{"formula": "zinc-blende mercury(II) telluride(110) surface", "case": "d_slab = 13.8 Å", "xc": "PBEsol", "calculated Eg [eV]": 0.26, "expt.": "bulk HgTe (F-43m): band gap = 0.0 eV (300 K)"}
{"formula": "rhombohedral NaLiNb2O6", "sg": "No. 146", "xc": "PBE", "calculated Eg [eV]": 3.19}
{"formula": "cubic hafnium(IV) silicate (HfSiO4)", "sg": "No. 216", "case": "(110) facet, d_slab = 5.9 Å", "xc": "PBE", "calculated Eg [eV]": 4.53, "expt.": "bulk HfSiO4 (amorphous): band gap = 6.0 eV"}
{"formula": "tetragonal SnSi2Ge3(100) surface", "sg": "No. 119", "case": "8.1 Å layer with hydrogen surface passivation", "xc": "GLLB-SC", "calculated Eg [eV]": 1.40}
{"formula": "orthorhombic GaAlN2(100) surface", "sg": "No. 31", "case": "d_slab = 6.3 Å", "xc": "HSE06@PBE", "calculated Eg [eV]": 3.44}
{"formula": "orthorhombic PtCu4(001) surface", "sg": "No. 71", "case": "d_slab = 6.5 Å", "xc": "r2SCAN", "calculated Eg [eV]": 0.00}
{"formula": "rhombohedral InAlO3", "sg": "No. 155", "xc": "PBE+D3(BJ)", "calculated Eg [eV]": 2.33}
{"formula": "trigonal Mg2Zn2S3Se(11-20) surface", "sg": "No. 156", "case": "d_slab = 5.9 Å", "xc": "r2SCAN", "calculated Eg [eV]": 3.18}
{"formula": "orthorhombic SiGe(010) surface", "sg": "No. 25", "case": "13.9 Å layer with hydrogen surface passivation", "xc": "GLLB-SC", "calculated Eg [eV]": 1.52, "expt.": "Si0.5Ge0.5 (alloy, amorphous): optical gap = 1.45 eV (film, hydrogenated a-Si,Ge:H, about 50 at.% Ge, glow discharge, Tauc plot)"}
{"formula": "wurtzite SnC", "sg": "P63mc", "case": "(11-20) surface, 5.3 Å film, hydrogen-capped", "xc": "PBE0@PBE", "calculated Eg [eV]": 4.60}
{"formula": "trigonal InGaS2", "sg": "No. 164", "case": "2D form, layer count 3", "xc": "HSE06@PBE", "calculated Eg [eV]": 2.12}
{"formula": "Co3Pd2", "case": "thin film exposing the (001) face, around 8 Å thick, {210} surface in the parent cubic setting, substitutional Ag on the outermost Pd sites", "xc": "PBEsol", "calculated Eg [eV]": 0.00}
{"formula": "tetragonal indium monobismuthide (InBi)", "sg": "No. 129", "case": "(001) facet, d_slab = 14.7 Å", "xc": "PBE", "calculated Eg [eV]": 0.00}
{"formula": "alpha-Al2O3", "sg": "R-3c", "case": "(0001) surface, 8.7 Å film", "xc": "PBE", "calculated Eg [eV]": 4.67, "expt.": "bulk Al2O3 (α, R-3c): band gap = 8.8 eV (300 K)"}
{"formula": "orthorhombic Al3PAsSb", "sg": "No. 44", "xc": "HSE06", "calculated Eg [eV]": 1.80}
{"formula": "rhombohedral In2TeSe", "sg": "No. 160", "case": "2D form, 1 layer thick", "xc": "r2SCAN+D4", "calculated Eg [eV]": 1.59}
{"formula": "monoclinic CdZnCl4", "sg": "No. 10", "case": "2D form, layer count 2", "xc": "PBE0@PBE", "calculated Eg [eV]": 6.03}
{"formula": "Ge8S4TeSe3", "sg": "Cm", "xc": "rev-vdW-DF2", "calculated Eg [eV]": 0.79}
{"formula": "chalcopyrite copper aluminium disulphide(110) surface", "case": "d_slab = 7.5 Å", "xc": "r2SCAN+D3(BJ)", "calculated Eg [eV]": 2.03, "expt.": "bulk CuAlS2 (I-42d): band gap = 3.49 eV (300 K, optical)"}
{"formula": "orthorhombic SnGeSeTe", "sg": "No. 26", "xc": "PBE0@PBE", "calculated Eg [eV]": 1.55}
{"formula": "hexagonal germanium carbide (GeC)", "sg": "No. 187", "case": "2D form, layer count 2", "xc": "HSE06@PBE", "calculated Eg [eV]": 2.39}
{"formula": "orthorhombic CoPtSi2(010) surface", "sg": "No. 26", "case": "d_slab = 17.7 Å", "xc": "PBE", "calculated Eg [eV]": 0.00}
{"formula": "In2AlN3", "sg": "Cmc21", "xc": "HSE06@PBE", "calculated Eg [eV]": 1.44}
{"formula": "orthorhombic LiCu2F5(001) surface", "sg": "No. 63", "case": "d_slab = 4.9 Å", "xc": "revPBE", "calculated Eg [eV]": 0.00}